B2 ScIr was studied in BLYP, where its mean atomic volume equals 17.5 A^3/atom. Measurements on it find a volume of 16.48 Å³/atom (diffraction).
Within revPBE+D3, CoPS₃ (No. 12) is found to have a mean atomic volume of 16.1 A^3/atom.
CrB (No. 63) was studied in r2SCAN+D3, where its mean atomic volume equals 8.2 A^3/atom. As measured, it has a volume of 8.50 Å³/atom (diffraction).
Within PET-OMATPES (a learned potential that was trained on r2SCAN), at its own relaxed structure and not DFT's, tetragonal USi₂ is found to have a mean atomic volume of 18.3 A^3/atom. In experiments on it, the volume is 18.14 Å³/atom (diffraction).
Fe2MnSi (Fm-3m) was studied in optB88-vdW, where its mean atomic volume equals 10.9 A^3/atom. In the lab, it shows a volume of 10.92 Å³/atom (diffraction).
Within optB88-vdW, Bi2I4O13 (P212121) is found to have a mean atomic volume of 15.8 A^3/atom. In experiments on it, the volume is 15.62 Å³/atom (163 K, diffraction).
TiFe (No. 221) was studied in PBE, where its mean atomic volume equals 12.9 A^3/atom. In experiments on TiFe (Pm-3m), the volume is 13.18 Å³/atom (diffraction).
Tl₄PbTe₃ (No. 140) was studied in r2SCAN+D3, where its mean atomic volume equals 32.5 A^3/atom. In the lab, it shows a volume of 31.96 Å³/atom (diffraction).
Within PBE+D3, Ba₂ZnSi₂O₇ (No. 15) is found to have a mean atomic volume of 14.9 A^3/atom. When Ba2ZnSi2O7 (C2/c) is measured, the volume is 14.81 Å³/atom (293 K, diffraction).
Within r2SCAN, BaGa₄Se₇ (No. 7) is found to have a mean atomic volume of 26.9 A^3/atom. When it is measured, the volume is 26.01 Å³/atom (93 K, diffraction).
Within r2SCAN0, rock salt BaS (No. 225) is found to have a mean atomic volume of 32.9 A^3/atom. When it is measured, the volume is 32.58 Å³/atom (diffraction).
Within vdW-DF2, beta-PbO₂ is found to have a mean atomic volume of 15.9 A^3/atom. In experiments on it, the volume is 13.88 Å³/atom (diffraction).
cubic NaClO₃ was studied in BEEF-vdW, where its mean atomic volume equals 15.2 A^3/atom. Measurements on NaClO3 (P213) find a volume of 14.05 Å³/atom (diffraction).
Within B3LYP, antifluorite Mg₂Sn is found to have a mean atomic volume of 26.2 A^3/atom. When Mg2Sn (Fm-3m) is measured, the volume is 25.80 Å³/atom (diffraction).
PbHfO₃ (No. 55) was studied in HSE06, where its mean atomic volume equals 14.2 A^3/atom. Measurements on PbHfO3 (Pbam) find a volume of 13.97 Å³/atom (diffraction).
Tl2O3 (Ia-3) was studied in PBE, where its mean atomic volume equals 15.6 A^3/atom. As measured, it has a volume of 14.65 Å³/atom (diffraction).